Crystal & Space group & System & Functional & Remark & Result & expt. \\
\hline
Sc-substituted AlN in the layered hexagonal phase, kept flat, with Sc at 16.7% cation-site occupancy & - & ε_xx = ε_yy = +1% referred to the wurtzite phase's (0001) plane, one SQS realization, Al40Sc8N48 & r²SCAN & not checked against measurements & unit-cell edge length a 3.215 Å; lattice parameter c 4.410 Å & - \\
LaI2 & I4/mmm & - & r²SCAN & without dispersion, so weakly bound layers or chains may lie too far apart & lattice parameter along the a axis 3.959 Å; c 14.639 Å & a = 3.922, c = 13.97 Å (MoSi2 type) \\
NbCoSi & Pnma & axes b < a < c & r²SCAN & - & lattice parameter along the a axis 6.213 Å; b-axis lattice constant 3.638 Å; c 6.997 Å & - \\
NbLiO3 & R3c & crystallizing in a LiNbO3-type lattice & r²SCAN & - & lattice parameter along the a axis 5.136 Å; c 13.883 Å & a = 5.146, c = 13.859 Å (ferroelectric R3c, single crystal, hexagonal setting, single-crystal XRD) \\
Cd-substituted wurtzite ZnO (4.17% cation-site substitution) & - & no applied stress, one SQS realization with cell contents Zn46Cd2O48 & r2SCAN+rVV10 & not checked against measurements & unit-cell edge length a 3.240 Å; lattice parameter c 5.217 Å & - \\
Hf2InC MAX phase & P63/mmc & - & r²SCAN & - & lattice parameter along the a axis 3.314 Å; c 14.792 Å & a = 3.308 Å (powder, X-ray diffraction) \\
polar Pca2₁ phase of HfO2 with 18.8 cat.% Nd and compensating vacancies on 4.69% of O sites & - & no applied stress, one SQS realization with cell contents Hf26Nd6O61 & HSE06 & not checked against measurements; the polar phase is strongly distorted & unit-cell edge length a 5.283 Å; unit-cell parameter b 5.133 Å; lattice parameter c 5.179 Å & - \\
Si-doped polar orthorhombic Hf0.5Zr0.5O2 (Pca2₁) with Si on 6.25% of cation sites & - & (111) thin film under -2% biaxial strain, one quasirandom Hf15Zr15Si2O64 supercell & LDA & not checked against measurements & unit-cell edge length a 5.196 Å; unit-cell parameter b 4.931 Å; lattice parameter c 4.960 Å & - \\